δ′-strontium metasilicate; diffusion Monte Carlo on cohesion (with LDA's fixed nodes); E_coh (DMC) 6.20 eV atom⁻¹
yttrium borate in Cmcm; HSE06; magnetic moment per atom 0.00 μB per atom
Ra3Ge4P6 in P21/m; DD-r²SCANH with spin-orbit coupling; energy by which the lowest direct gap exceeds the band gap with the DD-r2SCANH functional 0.13 eV
ThNi5P2 in Immm; PBEsol; E_form -0.78 eV atom⁻¹
HoTa7O19 in P-6c2; r2SCAN; density 8.69 g/cc; decomposition energy ΔEd (compound minus competing phases) -1 meV/atom
Mg2ZnSe2S in Cmc21; r2SCAN; E_form -1.30 eV atom⁻¹
SeF6 in R-3; diffusion Monte Carlo on cohesion (with LDA's fixed nodes); E_coh (DMC) 2.83 eV atom⁻¹
CoTi2O5 in Cmcm; HSE06; HSE06 Young's modulus 194 GPa; shear modulus μ 72.8 GPa; HSE06 bulk modulus 193 GPa
W5Si3 in I4/mcm; r2SCAN; bulk modulus K 288 GPa
YRh4In3 in R-3m; r2SCAN; E_form -0.67 eV atom⁻¹
CrB-type niobium monoboride, (111) facet; r2SCAN; E_surf 3.14 J/m^2
beta-zinc molybdate; HSE06; calculated VBM–CBM gap 3.56 eV; vs experiment: optical gap = 3.17 eV (at an unstated temperature, by optical absorption, on a powder of microcrystals)
Sr2PdGa in R3m; r²SCAN+rVV10; shear modulus μ 7 GPa; Young's modulus 18 GPa
La2AgAuCd in Cmmm; r2SCAN; density 8.55 g/cc; decomposition energy ΔEd (compound minus competing phases) 16 meV/atom; E_coh 3.61 eV atom⁻¹; DOS at the Fermi level 0.87 per eV per atom
ZrPtGe in F-43m; AMSET (on r²SCAN's bands); μe in the photovoltaic cell 61.6 cm²/Vs; μh in the photovoltaic cell 120.0 cm²/Vs
Ti6GeN in R-3m, (31-42) surface; r2SCAN; E_surf 2.33 J/m^2
delafossite AgScO2 in R-3m; AFQMC on the volume (with the RPA's size correction); bulk modulus from auxiliary-field quantum Monte Carlo 137.4 GPa; AFQMC atomic volume 13.80 Å3/atom; relative AFQMC correction to the equilibrium volume 1.2 %
raspite-type PWO; r²SCAN+U; magnetic moment per atom 0.00 μB per atom
AlSbSe3 in Cmc21, (010) facet; r²SCAN+rVV10; ionisation energy 5.58 eV
ScCoSn in Pnma, spin polarization neglected; r2SCAN; density 6.85 g/cc; E_coh 4.41 eV atom⁻¹; DOS at the Fermi level 0.304 per eV per atom
zincblende cadmium sulphide; G₀W₀@r²SCAN; calculated minimum direct gap minus fundamental gap from G0W0, excluding exciton binding 0.00 eV
LiAuSe2 in C2/m; r²SCAN+rVV10; bulk modulus K 42 GPa
ScInS3 in I41/amd; r²SCANh; E_form -1.49 eV atom⁻¹
Fe2Si in P-3m1, (10-10) surface; r2SCAN; E_vac − EF 4.54 eV